First-principles data

PBEsol gives MoRuSi (F-43m) a density ρ of 7.847 g cm⁻³, a mean nearest-neighbour distance of 2.492 Å, a lattice parameter along the a axis of 5.754 Å and an average of the 4 shortest interatomic distances from the Mo site of 2.492 Å.
PBEsol gives Pb2ZrRuO6 (P4/mmm) a density ρ of 8.867 g cm⁻³, a mean nearest-neighbour distance of 2.157 Å, a lattice parameter along the a axis of 4.032 Å, a cell length c of 8.094 Å and an average of the 6 shortest interatomic distances from the Ru site of 1.997 Å.
r2SCAN predicts that Zn4S3Se (P3m1) has a density ρ of 4.457 g cm⁻³, a mean nearest-neighbour distance of 2.347 Å, a lattice parameter along the a axis of 3.852 Å, a cell length c of 12.66 Å and an average of the 4 shortest interatomic distances from the Zn site of 2.365 Å.
PBE gives CdZnSe2 (P-4m2) a density ρ of 5.247 g cm⁻³, a mean nearest-neighbour distance of 2.546 Å, a lattice parameter along the a axis of 4.200 Å, a cell length c of 6.022 Å and a minimum nearest-neighbour distance for Cd of 2.668 Å.
PBEsol gives HfZr2NbS8 (Pmm2) a density ρ of 4.247 g cm⁻³, a mean nearest-neighbour distance of 2.498 Å, a lattice parameter along the a axis of 3.531 Å, a lattice parameter b of 6.306 Å, a cell length c of 12.47 Å and an average of the 8 shortest interatomic distances from the Nb site of 2.744 Å.
PBEsol predicts that Mg2CdZn2Se5 (R3m) has a density ρ of 4.552 g cm⁻³, a mean nearest-neighbour distance of 2.499 Å, a lattice parameter along the a axis of 4.131 Å, a cell length c of 50.84 Å and an average of the 4 shortest interatomic distances from the Se site of 2.535 Å.
r2SCAN predicts that orthorhombic W2C has a density ρ of 16.82 g cm⁻³, a mean nearest-neighbour distance of 2.108 Å, a lattice parameter along the a axis of 4.722 Å, a lattice parameter b of 6.082 Å, a cell length c of 5.219 Å and a minimum nearest-neighbour distance for W of 2.108 Å. When it is measured, a = 4.719, b = 6.017, c = 5.181 Å (single crystal, single-crystal X-ray diffraction, on the paper's own axes). When W2C (hexagonal) is measured, the density is 17.34 g/cm³ (theoretical density).
PBEsol gives W3Al (Pm-3n) a density ρ of 15.81 g cm⁻³, a mean nearest-neighbour distance of 2.550 Å, a lattice parameter along the a axis of 4.954 Å and an average of the 14 shortest interatomic distances from the W site of 2.878 Å.